In the lab, TiO2 (Pbcn) shows a band gap of 3.18 eV (powder, nanostructure, valence-loss EELS and UV-VIS diffuse reflectance). We ran DFT-PBEsol on the (010) surface of TiO2-II (space group Pbcn) (11.0 Å film) and found that its computed band gap is 2.67 eV.
Experimentally, bulk LiCl (rock salt, Fm-3m) has a band gap of 9.4 eV (mostly low-temperature values). When a rock salt LiCl(001) slab (12.7 Å film) is calculated with DFT-PBEsol, the computed band gap is 5.91 eV.
When SnZnO3 (R-3) is measured, the band gap is 3.7 eV (powder, optical absorption). When SnZnO3 (space group C2/m, monoclinic) is calculated with DFT-PBE, the computed band gap is 0.63 eV.
When the (010) surface of Y2ScGaN4 (space group Cm) (8.1 Å film) is calculated with HSEsol, the computed band gap is 1.41 eV.
When bulk Mg3P2 (Ia-3) is measured, the band gap is 1.6 eV (approximate value). When a Mg3P2(111) slab (space group Pn-3m, cubic) (13.8 Å film) is calculated with DFT-r2SCAN, the computed band gap is 1.68 eV.
When a 2D form of Sn3SeS5 is calculated with PBE+D3(BJ), the computed band gap is 1.47 eV.
We ran DFT-PBE on Nb5TaCN2 (space group Cm, monoclinic) and found that its computed band gap is 0.00 eV.
We ran HSE06@PBE on a TlKCl2(10-10) slab (space group P-3m1, trigonal) (3.7 Å film) and found that its computed band gap is 4.26 eV.
As measured, bulk GaP0.5As0.5 (alloy, F-43m) has a band gap of 2.0 eV (300 K). We ran HSE06@PBE on a CuPt-ordered GaP0.5As0.5(11-20) slab (7.8 Å film) and found that its computed band gap is 1.71 eV.
We ran DFT-PBEsol on a 2D form of ordered Hf0.5Zr0.5SnTe4 and found that its computed band gap is 0.00 eV.
When ScAlN2 (space group Cm) is calculated with DFT-r2SCAN, the computed band gap is 3.07 eV.
When W0.5Mo0.5S2 (alloy, P63/mmc) is measured, the band gap is 2.2 eV (1 layer, 300 K, scanning tunnelling spectroscopy). We ran HSE06@PBE on a 2D form of ordered W0.5Mo0.5S2 (space group C2/m, monoclinic) (1 layer) and found that its computed band gap is 2.35 eV.